Calculations on KCuTiTe3 in #63 with r2SCAN+rVV10 yield a formation energy of -0.79 eV per atom. With r²SCAN, we obtain for DyMg2Cu9 in #194 a formation energy of -0.18 eV per atom. Calculations on YMg2Au3 in #164 with r²SCAN yield a formation energy of -0.73 eV per atom. Experiment gives YZn (Pm-3m) a formation enthalpy of -89.79 kJ/mol (powder, 298 K, zinc vapour pressure by dew point). Calculations on CsCl-type YZn with r²SCAN yield a formation energy of -0.39 eV per atom. Calculations on ReIr in #187 with r²SCAN yield a formation energy of -0.21 eV per atom. Calculations on Ho2ScSiSe2 in Immm with r²SCAN yield a formation energy of -1.64 eV per atom. Calculations on UCo3Si2 in #12 with GGA-PBEsol yield a formation energy of -0.57 eV per atom. With r²SCAN, we obtain for TaS in Fm-3m a formation energy of -0.20 eV per atom.